Computed values

Formula & Space group & Functional & Volume [Å³/atom] & experiment \\
\hline
Cd2Mg2SeTe3 & R3m & PET-OMat-S (machine-learned potential) & 33.5 & - \\
NaCl-type InSb & - & r²SCAN & 28.2 & InSb (F-43m): volume 33.85 Å³/atom (diffraction) \\
Mg2H2O3 & P-3m1 & rVV10 & 8.7 & - \\
calcium iridium carbide Ca3IrC4 & C2/m & AM05 & 15.8 & - \\